{"formula": "CsCu2I3", "sg": "Cmcm, orthorhombic", "xc": "RPBE", "calculated bandgap [eV]": 1.88}
{"formula": "α-CdSO4", "sg": "Pmn2_1, orthorhombic", "xc": "r2SCAN0", "calculated bandgap [eV]": 6.61}
{"formula": "rock-salt KF", "case": "on the r2SCAN structure", "xc": "an optimally tuned hybrid", "calculated bandgap [eV]": 11.69, "measured": "band gap = 10.7 eV (rocksalt)"}
{"formula": "CuCrO2", "sg": "R-3m, rhombohedral", "xc": "DFT (LDA)", "calculated bandgap [eV]": 1.00, "measured": "band gap = 3.2 eV"}
{"formula": "Ba2V2Te2O11", "sg": "P2_1/m, monoclinic", "xc": "revPBE+D3", "calculated bandgap [eV]": 3.21}
{"formula": "RbY(TeO3)2", "sg": "Pnma", "xc": "HSE06, corrected for spin-orbit coupling", "calculated bandgap [eV]": 4.47}
{"formula": "NaCl-type AgF", "xc": "revTPSS", "calculated bandgap [eV]": 0.00, "measured": "band gap = 2.8 eV (4.8 K)"}
{"formula": "Tl2BiP2S7", "sg": "C2/c, monoclinic", "case": "on the r2SCAN+rVV10 structure", "xc": "DFT-HSE06", "calculated bandgap [eV]": 2.78}